r2SCAN run on PtHfTeSe6 (space group #1) finished: ΔHf = -0.7 eV per atom
r2SCAN run on Hg3Cd4Te6I2 (space group #156) finished: B0 = 24 GPa
HSE06 run on V(PO4)F (space group C2/c) finished: magnetization M = 0.1 μ_B/atom
r2SCAN run on CuHfO3 (space group #194) finished: ΔHf = -2.3 eV per atom
r2SCAN+rVV10 run on Au2(O2)F6 (space group #2) finished: cell volume per atom = 14 Å³ per atom
r2SCAN run on Sr2ZnI6 (space group #2) finished: density ρ = 4.08 g/cc, decomposition energy (negative if stable) = 10 meV per atom, energy of cohesion = 2.93 eV per atom
r2SCAN+rVV10 run on ZnSnSb2 (space group I-42d), (111) surface (remark: may be polar) finished: γ_surf = 0.7 J/m²
r2SCAN run on Zn3O2 (space group #166) finished: density ρ = 6.94 g/cc, decomposition energy (negative if stable) = 168 meV per atom, energy of cohesion = 3.16 eV per atom, total density of states (TDOS) at EF = 0.02 per eV per atom
r2SCAN run on Mg3Mn2N4 (space group #59) finished: ΔHf = -0.8 eV per atom
HSE06 run on ZrO2 (space group #194) finished: calculated Eg^dir = 2.20 eV, calculated SOC-corrected band gap = 2.01 eV; vs experiment: ZrO2 (monoclinic, P21/c): smallest direct gap 5.3 eV (electron energy loss spectroscopy); ZrO2 (phase not stated): band gap 5.7 eV (approximate)
r2SCAN+rVV10 run on Co2NiCu3As3 (space group #38) finished: ΔHf = 0.0 eV per atom
r2SCAN+U+rVV10 run on MnFeGeO4 (space group #62) finished: largest local moment = 4.20 Bohr magnetons, μ_0M_s = 0.00 T, E(lowest non-FM order) − E(FM) = -22 meV per magnetic atom
r2SCAN+rVV10 run on Tm4LuOsTe4 (space group #8) finished: cell volume per atom = 28 Å³ per atom
r2SCAN+U run on La3Cu2GaO9 (space group P-3c1) finished: largest local moment = 0.88 Bohr magnetons, μ_0M_s = 0.00 T
revTPSS run on TaMn3Co4 (space group #139) finished: magnetization M = 0.3 μ_B/atom
r2SCAN+rVV10 run on V2O5 (space group #129) finished: modulus of elasticity in shear = 34 GPa, Young's modulus of elasticity = 87 GPa
r2SCAN run on ThZr2Fe9 (02-21) surface (space group #166) finished: γ_surf = 2.2 J/m²
r2SCAN+rVV10 run on La2MgPtSe5 (space group #4) finished: cell volume per atom = 24 Å³ per atom
r2SCAN run on NbWMn4 (11-20) surface (space group #186) finished: γ_surf = 2.3 J/m²
DFT (HSE06) run on K2LiTi5O12 (space group #1), start: HSE06 finished: HSE06 band gap before the G0W0 quasiparticle correction = 2.22 eV
r2SCAN run on Mn5Fe (space group #12) finished: ΔHf = 0.0 eV per atom
r2SCAN+rVV10 run on Ge2Bi5 (space group #74) finished: calculated band gap = 0.0 eV
r2SCAN run on ZrAg3Si (space group #63), NSP calculation finished: density ρ = 8.06 g/cc, energy of cohesion = 3.97 eV per atom, total density of states (TDOS) at EF = 0.367 per eV per atom
r2SCAN run on Y3O4 (space group #14) finished: magnetization M = 0.0 μ_B/atom